hcp Zr, neutral interstitial carbon, 36-atom supercell, referenced to the pure elements by GGA-PBEsol → formation enthalpy -1.74 eV
W2MoS3Se3 [Cm], sheet, 2 layers by PBE+D3(BJ) → cleavage energy 0.57 J/m²
ZnP2 [P41212] by GGA-PBEsol → formation energy from the elements -0.24 eV atom⁻¹ [experimental value: formation enthalpy -101.7 kJ/mol (tetragonal, 298 K)]
MoVN2 [P6_3/mmc], neutral vacancy on the molybdenum sublattice, supercell of 32 atoms by GGA-PBE → average displacement of first-nearest-neighbor atoms away from the defect site 0.007 angstrom, maximum host-atom displacement 0.081 angstrom
CdBrCl [Cm] by r²SCAN+D4 → Γ-point frequency of the computational cell's topmost phonon branch 214.2 1/cm
ordered Ga0.5Al0.5Sb [R3m], (11-20) face, t_film = 4.4 Å by RPBE → calculated energy gap 1.22 eV
TaSi4C5 [P3m1], neutral silicon antisite on the tantalum site, supercell of 40 atoms by GGA-PBE → density of states N(E) averaged over approximately EF ± 0.4 eV 0.140 states/eV per atom
Ni4As3Bi [Imm2] by GGA-PBEsol → volume per atom 15.0 Å³ per atom
B2 RuTi [Pm-3m], neutral vacancy on the titanium sublattice, 32-atom supercell, Ti-rich conditions by PET-OMAD-S (machine-learned potential) → formation enthalpy 3.52 eV
TaW3S4Se4 [P3m1], Nb substituting for W (site 3 of 3), 1 in 9 by SevenNet-0 (machine-learned potential) (remark: doubtful: it includes the strain energy of another functional's geometry) → substitution energy -0.50 eV
ordered Hf0.5Ti0.5SiO4 [Imm2] by HSE06 hybrid DFT (remark: doubtful: it includes the strain energy of another functional's geometry) → mixing energy relative to TiSi3O8 and Hf3TiO8 in the Immm structure 87.06 meV/atom
InBi2SbTe6 [Pm] by r²SCAN+rVV10 (remark: doubtful: it includes the strain energy of another functional's geometry) → formation energy from the elements -0.25 eV atom⁻¹
ZrO2 [Pnma], neutral Zr vacancy, 24-atom cell by GGA-PBEsol → total spin magnetic moment of the cell 4 μB
baddeleyite-type HfO2, (010) face, t_film = 5.2 Å by GGA-PBEsol → specific surface energy 2.69 J/m²
AlGa2N3 [P6_3mc] by PW91 → calculated widest gap in the density of states around EF 2.427 eV, calculated energy separation between the highest filled and lowest empty states 2.427 eV [experimental value: AlGa2N3 (alloy, P63mc): band gap 4.09 eV (film, photoluminescence peak)]
Sn2CoCdO6 [R3] by rev-vdW-DF2 → net magnetic moment μ 0.30 μ_B/atom